DFT results

compound; space group; system; method; remark; result; experimental value
Ir2ZnAl; P4/mmm; -; HSE03; -; atomic volume 13.4 Å^3/atom; -
ordered Mg0.75Zn0.25O; P-6m2; (0001) biaxial strain, ε = +0.75%; LAK; -; "energy relative to the unstrained structure 0.872 meV/atom; mean in-plane stress (negative in compression) 1.885 GPa"; -
VMoTi2N4; P3m1; -; PBEsol; -; atomic volume 9.3 Å^3/atom; -
ordered ZrS0.25Se1.75; P3m1; -; r2SCAN+D3(BJ); without LO-TO splitting; highest Γ-point phonon frequency 316 cm-1; -
GaRhWTi; Imm2; -; r2SCAN+D3(BJ); -; atomic volume 14.6 Å^3/atom; -
ordered Mg0.5Zn0.5O; R3m; +3.6% biaxial strain parallel to (10-10), zero out-of-plane strain; GLLB-SC; -; calculated minimum direct energy gap 3.577 eV; Mg0.5Zn0.5O (alloy, P63mc): band gap = 4.5 eV (film)
SrCaMgAsP; Cmc21; -; HSE06; -; atomic volume 25.6 Å^3/atom; -
Ta2MoGa; P4/mmm; -; r2SCAN; -; ρ(300 K) 27.8 micro-ohm cm; -
Ru2ScSrGe2; P4mm; -; PBEsol; -; ρ(300 K) 76.1 micro-ohm cm; -
HfCo2Si2; I4/mmm; (110) biaxial strain, ε = +2%; HISS; without LO-TO splitting; highest Γ-point phonon frequency 503 cm-1; -
wurtzite CdS; P63mc; -; HISS; -; atomic volume 25.1 Å^3/atom; volume = 25.12 Å³/atom (diffraction)
SnGe4Se4Te; R3m; (0001) biaxial strain, ε = +1.5%; r2SCAN; -; "energy relative to the unstrained structure 2.809 meV/atom; mean in-plane stress (negative in compression) 1.181 GPa"; -
CdZn3Se4; P-4m2; +1.5% biaxial strain in the (110) plane, other dimensions held; HSE06; -; "calculated minimum direct energy gap 1.861 eV; energy relative to the unstrained structure 4.301 meV/atom; mean in-plane stress (negative in compression) 1.813 GPa"; CdZn3Se4 (alloy, F-43m): band gap = 2.46 eV (film, 15 K, photoluminescence)
MgCoGe; P4/nmm; +1.5% biaxial strain in the (001) plane; optPBE-vdW; -; lowest zone-center optical phonon frequency (negative if imaginary) 132.3 cm-1; -
Cu2TiMg; P4/mmm; -; r2SCAN; -; atomic volume 14.9 Å^3/atom; -
ScRuPtSn; I-4m2; -; r2SCAN; -; calculated E_g 0.00 eV; -